Simulation summary

| formula | symmetry | observed | functional | remark | result |
|---|---|---|---|---|---|
| Na3ReO4 | Imm2 | - | PBEsol | doubtful | directionally averaged hole effective mass (harmonic mean) 1.697 m_0 |
| ordered Au2Se0.5S0.5 | R-3m | - | r²SCAN | doubtful: it relaxed to a cell whose proportions differ from the given one's by over 8% | cell volume per atom 19.3 Å3/atom |
| GeSSe | P63mc | - | LDA | - | E_form -0.24 eV atom⁻¹ |
| C2H6N4O2 | P21/c | volume = 7.96 Å³/atom (296 K, diffraction) | r2SCAN+D3(BJ) | - | cell volume per atom 8.1 Å3/atom |